Computed values

compound; space group; case; functional; remark; result; measured
Ag1 As1 Ca1; I4_1md; -; WC; -; "D(E) averaged from about 0.2 eV below to about 0.2 eV above E_F 0.283 states/eV per atom; total-energy difference E − E_P63mc 125.0 meV per atom"; -
Hf2Ta5; I4/mmm; -; r2SCAN+rVV10; -; D(E) averaged from about 0.2 eV below to about 0.2 eV above E_F 1.410 states/eV per atom; -
Au1 Pb4 Pt3 Sr2; P-4m2; -; LDA; -; D(E) averaged from about 0.2 eV below to about 0.2 eV above E_F 0.509 states/eV per atom; -
Ge2 Ru1 Zr2; P4/mbm; under uniaxial strain of -0.5% in the [110] direction; HSEsol; -; "D(E) averaged from about 0.2 eV below to about 0.2 eV above E_F 0.226 states/eV per atom; strain energy per atom 0.413 meV per atom; uniaxial stress (tension positive) -1.529 GPa"; -
Ag4 Al1 Zn5; P4/mmm; -; PBEsol; doubtful; D(E) averaged from about 0.2 eV below to about 0.2 eV above E_F 0.265 states/eV per atom; -
B1 Sn1 Zr2; R-3m; -; TASK; -; D(E) averaged from about 0.2 eV below to about 0.2 eV above E_F 0.253 states/eV per atom; -
Ag1 Bi1 Co1 In1; Pmn2_1; under uniaxial strain of -0.75% in the [100] direction; PBEsol; -; "D(E) averaged from about 0.2 eV below to about 0.2 eV above E_F 0.576 states/eV per atom; strain energy per atom 0.216 meV per atom; uniaxial stress (tension positive) -0.410 GPa"; -
MgSc3O; Cmcm; -; optB88-vdW; -; D(E) averaged from about 0.2 eV below to about 0.2 eV above E_F 0.812 states/eV per atom; -
Al1 Ga1 Ni3 Ti1; Pmm2; -; PBEsol; -; D(E) averaged from about 0.2 eV below to about 0.2 eV above E_F 0.764 states/eV per atom; -
Nb2 Se1; P4/nmm; -; HSE06+D3(BJ); -; D(E) averaged from about 0.2 eV below to about 0.2 eV above E_F 0.437 states/eV per atom; -
Mg1 Rh2 Ti2 Zn1; C2/m; -; r²SCAN; -; D(E) averaged from about 0.2 eV below to about 0.2 eV above E_F 0.658 states/eV per atom; -
Mg1 Zn1 Zr1; P4/nmm; using the MgZrAg cell parameters; PBEsol; -; "D(E) averaged from about 0.2 eV below to about 0.2 eV above E_F 0.693 states/eV per atom; G_H 27.29 GPa; Hill Young's modulus E_H 69.64 GPa; c11 75.93 GPa; c12 23.66 GPa; c13 52.59 GPa"; -
Cr1 Cu1 Te2; R-3m; pressure: 6 GPa; r²SCAN; doubtful: it relaxed to a cell whose proportions differ from the given one's by over 8%; "D(E) averaged from about 0.2 eV below to about 0.2 eV above E_F 0.164 states/eV per atom; avg. Fermi velocity v_F 3.277 10⁵ m/s; spin polarisation near the Fermi level 86.11 %; maximum spin magnetic moment on a single atom 3.117 Bohr magnetons"; -
Co1 Ni3 Si4 Y2; P-4m2; under biaxial strain of +1.5% in the (100) plane; r²SCAN; -; "D(E) averaged from about 0.2 eV below to about 0.2 eV above E_F 0.401 states/eV per atom; spin polarisation near the Fermi level 12.29 %; maximum spin magnetic moment on a single atom 0.858 Bohr magnetons"; -
W; Pm-3n; -1.5% strain along the [110] axis, no transverse cell relaxation; LDA; doubtful; D(E) averaged from about 0.2 eV below to about 0.2 eV above E_F 0.374 states/eV per atom; -
Bi1 La1; P4/mmm; -; WC; doubtful; "D(E) averaged from about 0.2 eV below to about 0.2 eV above E_F 0.488 states/eV per atom; avg. Fermi velocity v_F 3.590 10⁵ m/s"; -
C4 Ti1 V2 W1; C2/m; -; HSE06; -; D(E) averaged from about 0.2 eV below to about 0.2 eV above E_F 0.314 states/eV per atom; -
W2CoPtSi2; R-3m; -; LDA; -; D(E) averaged from about 0.2 eV below to about 0.2 eV above E_F 0.815 states/eV per atom; -
Ba2IrO6; Fm-3m; +4.5% biaxial strain in the (110) plane, other dimensions held; HSE06; doubtful: the cells may be in different spin or electronic states, so their differences needn't come from the stated change; "D(E) averaged from about 0.2 eV below to about 0.2 eV above E_F 0.487 states/eV per atom; strain energy per atom 20.79 meV per atom; average in-plane stress (tensile positive) 4.290 GPa"; -
B2 La2 N2 Pd1 Rh1; P-4m2; -; BLYP; -; D(E) averaged from about 0.2 eV below to about 0.2 eV above E_F 0.331 states/eV per atom; -
Ag2Cu5; R-3m; -; AM05; -; D(E) averaged from about 0.2 eV below to about 0.2 eV above E_F 0.290 states/eV per atom; -
Al4 Co2 Pt1; R-3m; -; LAK; -; D(E) averaged from about 0.2 eV below to about 0.2 eV above E_F 0.391 states/eV per atom; -
Ge1 Mn1 Sm1; P4/nmm; -; PBEsol; -; "D(E) averaged from about 0.2 eV below to about 0.2 eV above E_F 3.376 states/eV per atom; spin polarisation near the Fermi level 66.85 %; maximum spin magnetic moment on a single atom 5.619 Bohr magnetons"; -
As4 Ga2 Mg1 Sr2; C2/m; -; MS-PBEl; -; D(E) averaged from about 0.2 eV below to about 0.2 eV above E_F 0.106 states/eV per atom; -
Rh1 Ti5; C2/m; [001], [010] shear strain component = +3.38%; PBEsol; -; "D(E) averaged from about 0.2 eV below to about 0.2 eV above E_F 1.425 states/eV per atom; strain energy per atom 3.722 meV per atom; shear stress component 2.256 GPa"; -
C2 Fe1 Sc1; Amm2; -; r2SCAN+SOC; -; "D(E) averaged from about 0.2 eV below to about 0.2 eV above E_F 0.422 states/eV per atom; maximum spin magnetic moment on a single atom 1.564 Bohr magnetons; largest magnitude of the atomic orbital moment μ_L 0.034 Bohr magnetons"; -
L12 TiPd3; Pm-3m; +1.2% biaxial strain in the (111) plane; mBEEF; doubtful: the average over energy may be far from the value at the Fermi level itself, and can even change the other way; "D(E) averaged from about 0.2 eV below to about 0.2 eV above E_F 0.413 states/eV per atom; avg. Fermi velocity v_F 2.473 10⁵ m/s"; -
Fe1 Mn3 Ti4; P4/mmm; under biaxial strain of +3% in the (100) plane; LAK; -; D(E) averaged from about 0.2 eV below to about 0.2 eV above E_F 1.058 states/eV per atom; -
Fe3Co4Ge; P4/mmm; -; AM05; -; "D(E) averaged from about 0.2 eV below to about 0.2 eV above E_F 0.903 states/eV per atom; spin polarisation near the Fermi level -57.61 %; maximum spin magnetic moment on a single atom 2.736 Bohr magnetons"; -
Au2 Si2 U1; P4/nmm; -; PBEsol+SOC; not the ground state; "D(E) averaged from about 0.2 eV below to about 0.2 eV above E_F 1.477 states/eV per atom; maximum spin magnetic moment on a single atom 1.974 Bohr magnetons; largest magnitude of the atomic orbital moment μ_L 3.007 Bohr magnetons"; Au2 Si2 U1 (tetragonal ThCr2Si2 type, I4/mmm): ordered moment = 0.9 μB (single crystal, for U, 2 K, single-crystal neutron diffraction with bulk magnetization)
Se1 Sn1; I4/mmm; -; OFR2; -; D(E) averaged from about 0.2 eV below to about 0.2 eV above E_F 0.071 states/eV per atom; -
Ru1 Y1; Pm-3m; under uniaxial strain of -2.25% in the [111] direction; HSE06; -; "D(E) averaged from about 0.2 eV below to about 0.2 eV above E_F 0.479 states/eV per atom; avg. Fermi velocity v_F 9.025 10⁵ m/s; strain energy per atom 2.869 meV per atom; uniaxial stress (tension positive) -2.215 GPa"; -